GaHf3N2 [P63/mmc]; r2SCAN meta-GGA; energy of formation -1.46 eV/atom
tetragonal beta-bismuth oxide; r2SCAN meta-GGA; bulk modulus 35 GPa; vs lab value: bulk modulus 38 GPa (powder, synchrotron X-ray diffraction in a diamond anvil cell)
Mg2GaAsN4 [#31]; Boltzmann equation in the hybrid HSE06; share of the lattice thermal conductivity that is tunnelling between modes at 300 K by the Boltzmann equation in HSE06 0.34 %; ratio of the best direction's lattice thermal conductivity to the worst's at 300 K by the Boltzmann equation in HSE06 1.48; lattice thermal conductivity in its worst direction at 300 K by the Boltzmann equation in HSE06 46.21 W/(m K); mean width of the phonons, as a share of their frequency, in HSE06 at 300 K 0.5 %; mean lattice thermal conductivity in HSE06 at 300 K 60.42 W/(m K)
Ca5CuO6 [C2/m]; r2SCAN+U; highest vibration at Γ, without the longitudinal shift 500 cm⁻¹; share of the strongest infrared line in the strength of all 25 %; strength of the strongest infrared line 2034 km/mol per formula unit; strength per volume of all the infrared lines 52.39 km/mol per Å³
Sc3BO6 [Cmc21]; r2SCAN meta-GGA; density 3.98 g/cm³; energy above competing phases 56 meV/atom; cohesive energy 7.04 eV/atom
(0 1 0) Zr3PdC surface [#63]; r2SCAN meta-GGA; work function 3.68 eV
rhombohedral aluminum carbide; derived from AMSET without the carriers' screening of phonons (r2SCAN's bands fitted to HSE06's, with spin-orbit coupling), and from the phonons' Boltzmann equation (r2SCAN+rVV10); peak figure of merit with electrons at 300 K for the calculated lattice 0.0164
FeSb3O7 [#20]; r2SCAN meta-GGA; depth of absorption at 30.4 nm by TDDFT 19.2 nm; depth of absorption at 58.4 nm by TDDFT 8.8 nm; reflectance at 30.4 nm by TDDFT 0.63 %; reflectance at 58.4 nm by TDDFT 11.6 %